Computed values

## Ca1 Eu3 O12 V4 (space group Pm)
r²SCAN+U results
E_f: -3.0 eV per atom

## Ce1 Cs1 Mn1 O3 (space group Cmcm)
r²SCAN+U results
E_f: -2.5 eV per atom

## Bi2 Se1 Te2 (space group P2_1/m)
r²SCAN+rVV10 results
E_f: -0.2 eV per atom
measured: Bi2 Se1 Te2 (R-3m): formation enthalpy -101.6 kJ/mol, or -0.2106 eV/atom (powder, 298 K, EMF of concentration cells)

## Ag2 Cs2 Te4 U1 (space group C2/m)
r²SCAN+rVV10 results
E_f: -0.9 eV per atom

## Ga5 Ir6 Mn1 (space group Cmmm)
r²SCAN results
E_f: -0.5 eV per atom

## Ba2 Pt1 S6 U1 (space group I4/m)
r²SCAN+rVV10 results
E_f: -1.6 eV per atom

## C12H24Cl2CuMn2N4O8 (space group P-1)
r²SCAN+rVV10 results
E_f: -0.6 eV per atom

## Cl6 Pb2 Tl1 (space group P4_2/mnm)
r²SCAN+rVV10 results
E_f: -1.2 eV per atom